Simulation summary

Measurements on Mn5Si3 (P63/mcm) find an ordered moment of 2.3 μB (for Mn, the largest of the sites' moments). According to r²SCANh, hexagonal Mn5Si3 (P63/mcm) has a spin moment of Mn of 3.50 μB.
According to HSE06 with spin-orbit coupling, γ-CsPbI3 (Pnma) (on the r2SCAN+rVV10 structure) has a calculated band gap of 1.18 eV.
According to DFT-PBEsol, Na2Mg(CO3)2 (R-3) has a calculated band gap of 4.47 eV.
In the lab, Cr2O3 (R-3c) shows a C33 of 362 GPa (single crystal) and a C44 of 159 GPa (single crystal). According to B3LYP, Cr2O3 (R-3c) has an elastic constant C33 of 356 GPa, an elastic constant C44 of 154 GPa and an elastic constant C66 of 114 GPa.
At the BLYP level, Ga4Mn (Im-3m) shows a volume of 18.7 Å³ per atom.
At the r²SCAN, corrected for spin-orbit coupling level, ZnBi2B2O7 (Pba2) shows a formation energy of -1.86 eV per atom.
Measurements on Ag (Fm-3m) find a longitudinal speed of sound of 3.6 km/s (isotropic), a transverse speed of sound of 1.6 km/s (0.99 fine) and a Debye temperature of 226 K (fcc, calorimetric, low-temperature limit). According to revTPSS, Ag (Fm-3m) has a longitudinal speed of sound of 4.04 km/s, a transverse speed of sound of 1.91 km/s and a Debye temperature of 246 K.
When Ge3N4 (P63/m) is measured, a = 8.028, c = 3.077 Å (β). According to revPBE, beta-Ge3N4 has a lattice constant a of 8.169 Å and a lattice constant c of 3.129 Å.
According to optB86b-vdW, A15 AlNb3 has a spin moment of Nb of 0.00 μB.
In the lab, BeO (P63mc) shows a shear modulus of 161.8 GPa (polycrystal, 298 K), a Young's modulus of 352 GPa, a Poisson's ratio of 0.201 (isotropic average of measured elastic constants), a C11 of 460.6 GPa (wurtzite, 298 K, ultrasonic), a C12 of 126.5 GPa (bromellite, single crystal) and a C13 of 88.4 GPa (bromellite, single crystal). According to DFT-PBE, wurtzite BeO (P63mc) has an isotropic shear modulus of 154 GPa, an isotropic Young's modulus of 371 GPa, an isotropic Poisson's ratio of 0.205, an elastic constant C11 of 428 GPa, an elastic constant C12 of 117 GPa and an elastic constant C13 of 83.2 GPa.
In the lab, Fe4N (Pm-3m) shows an ordered moment of 2 μB (for Fe, face-centre site next to N, approximate). According to RPBE, γ′-Fe4N has a spin moment of Fe of 3.01 μB.
At the r²SCAN+rVV10 level, high-temperature Ru2Ge3 shows a cohesive energy of 5.45 eV per atom.